First-principles data

When ordered Si0.5Ge0.5 [P3m1, trigonal] is calculated with GFN1-xTB (tight binding), the volume is 23.2 Å³ per atom.
When A15 Mo3Ge [Pm-3n, cubic] is calculated with PET-OMAD-S (machine-learned potential), the volume is 14.8 Å³ per atom.
When CsYSeTe [R3m, rhombohedral] is calculated with PET-OMat-S (machine-learned potential), the volume is 36.4 Å³ per atom.
When Ba3Be2As4 [C2/m, monoclinic] is calculated with r²SCAN, the volume is 26.5 Å³ per atom.
We ran HSE06 on ScAuTe2 [R-3m, rhombohedral] and found that its volume is 32.9 Å³ per atom.
We ran PBEsol on AuCd-type NbPt (uniaxial [001] strain of +1.6%) and found that its volume is 16.0 Å³ per atom.
When BaSbH [R3m, rhombohedral] is calculated with LDA, the volume is 28.0 Å³ per atom.
We ran PET-OMat-S (machine-learned potential) on Fe2NiSi [Imm2, orthorhombic] and found that its volume is 11.2 Å³ per atom.
When HgInAlTe4 [I-4, tetragonal] is calculated with PET-MAD-S 1.6 (machine-learned potential), the volume is 34.9 Å³ per atom.
When ordered In0.5Al1.5NAs [P3m1, trigonal] (5 GPa) is calculated with HISS, the volume is 16.5 Å³ per atom.
When TiRuRh2 [P4/mmm, tetragonal] is calculated with MACE-MPA-0 (machine-learned potential), the volume is 14.4 Å³ per atom.
When NiPdZn2As2 [P-4m2] (+0.75% uniaxial strain along [100]) is calculated with PBEsol, the volume is 15.9 Å³ per atom.
We ran r²SCAN on LuScCS [R3m] and found that its volume is 16.3 Å³ per atom.
When Hf2TiTe6 [C2/m, monoclinic] is calculated with BEEF-vdW, the volume is 31.1 Å³ per atom.
When Ba2AgAs [R-3m, rhombohedral] is calculated with HSE06, the volume is 41.2 Å³ per atom.
When CsH2N [P21/m, monoclinic] is calculated with PBEsol, the volume is 17.1 Å³ per atom.
We ran GFN1-xTB (tight binding) on ordered In0.5Ga0.5As0.75Sb0.25 [P3m1, trigonal] ((0001) in-plane biaxial strain of -1%) and found that its volume is 26.2 Å³ per atom.
When Ge7Si3C4 [R3m] is calculated with PET-MAD-S 1.6 (machine-learned potential), the volume is 15.7 Å³ per atom.
We ran LDA on Sr2NiZnN [P4/mmm] and found that its volume is 19.6 Å³ per atom.
We ran r²SCAN on KBiO2 [C2/c, monoclinic] and found that its volume is 19.1 Å³ per atom. As measured, it has a volume of 18.92 Å³/atom (diffraction).
When 1T-SiTe2 (uniaxial [11-20] strain of -2%) is calculated with HSE06+D3(BJ), the volume is 25.2 Å³ per atom.
When Heusler Cu2ZnAl is calculated with r²SCAN, the volume is 12.6 Å³ per atom.
We ran MACE-MPA-0 (machine-learned potential) on SnGeO4 [Pmmm] (+3% uniaxial strain along [100]) and found that its volume is 11.3 Å³ per atom.
When Ca2Pd3 [Immm, orthorhombic] is calculated with PBEsol, the volume is 20.5 Å³ per atom.
When ordered K0.5Na0.5MgAs [P4mm, tetragonal] is calculated with LDA, the volume is 23.6 Å³ per atom.
We ran PBEsol+U on Zr3MnO [Pm-3m] (-1% uniaxial strain along [110]) (remark: doubtful) and found that its volume is 17.3 Å³ per atom.
We ran rigid-ion Morse (force field) on Zn2TiGeO6 [R3, rhombohedral] and found that its volume is 9.8 Å³ per atom.
When Ga2BN2P [Imm2, orthorhombic] is calculated with r²SCAN, the volume is 11.6 Å³ per atom.
When WAg5 [R32] is calculated with HISS, the volume is 17.1 Å³ per atom.
When In7PAs6 [R3m, rhombohedral] is calculated with PET-OMat-S (machine-learned potential), the volume is 29.2 Å³ per atom.
We ran SG4 on Ti3Nb3C4N2 [P4mm, tetragonal] and found that its volume is 10.3 Å³ per atom.
When ordered In0.25Al0.75P0.5As0.5 [Cm, monoclinic] is calculated with PBEsol, the volume is 22.8 Å³ per atom.